Computed values

With DFT-PBEsol, we obtain for rock-salt NaBr in Fm-3m a theoretical E$_{gap}$ of 4.05 eV. When it is measured, the band gap is 7.1 eV.